* Al3PSb2 (space group P3m1), -1.6% uniaxial strain along [0001]: PBEsol volume 26.0 Å³ per atom
* diamond (carbon): rev-vdW-DF2 volume 5.7 Å³ per atom [observed: volume 5.67 Å³/atom (313 K, diffraction)]
* Ge2SiC (space group P-4m2), at 3 GPa: PBEsol volume 15.9 Å³ per atom
* YZrB4 (space group P6/mmm), 1 + 1 superlattice: HSE12s volume 11.0 Å³ per atom
* manganese aluminum (space group Pm-3m): PBEsol volume 12.4 Å³ per atom
* CsMgAgO2 (space group Cmme): SevenNet-0 (machine-learned potential) volume 20.3 Å³ per atom
* CdHgZnSe3 (space group Pmm2): PBEsol volume 26.3 Å³ per atom
* La4Y4BiSb3 (space group I4mm): r2SCAN+SOC volume 31.7 Å³ per atom
* fluorite-type PtIn2: LDA volume 21.1 Å³ per atom [observed: volume 21.48 Å³/atom (diffraction)]
* TaVCSi (space group P-3m1): PET-OMAD-S (machine-learned potential) volume 12.3 Å³ per atom
* CoAsTe (space group Pmn2_1): SG4 volume 17.7 Å³ per atom
* Ti2CuAl (space group Pmmm): PET-OMAD-S (machine-learned potential) volume 14.7 Å³ per atom
* ScBi3S6 (space group R-3): SevenNet-l3i5 (machine-learned potential) volume 26.7 Å³ per atom
* KMgZnBO3Cl2 (space group R3): MS-B86bl volume 22.5 Å³ per atom
* LaIr2Ga2 (space group I4/mmm): PBEsol volume 18.4 Å³ per atom
* Cd3Hg2Zn3S8 (space group P3m1), -1% biaxial strain in the (0001) plane: PET-MAD-S 1.6+D3(BJ) (machine-learned potential) volume 22.6 Å³ per atom
* KBiSTe (space group R3m): HSE06 volume 31.9 Å³ per atom
* YCo3B2 (space group P6/mmm), at 20 GPa: r²SCAN volume 9.9 Å³ per atom [observed: YCo3B2 (P6/mmm) at ambient pressure: volume 11.11 Å³/atom (diffraction)]
* CaAuZn2Si (space group I4mm), -3.6% uniaxial strain along [100]: r2SCAN+SOC volume 18.3 Å³ per atom
* Ta5Pt (space group P2/m): r²SCAN volume 17.4 Å³ per atom
* La2AgCu (space group Amm2): LDA volume 24.6 Å³ per atom
* NaLiBe2Bi2 (space group P-3m1): PBEsol volume 20.8 Å³ per atom
* L12 FePt3, -1.6% biaxial strain in the (001) plane: PBEsol (remark: not the ground state) volume 14.2 Å³ per atom [observed: unstrained FePt3 (Pm-3m): volume 14.42 Å³/atom (diffraction)]
* MgPd2Cd3 (space group P6/mmm): r²SCAN volume 20.1 Å³ per atom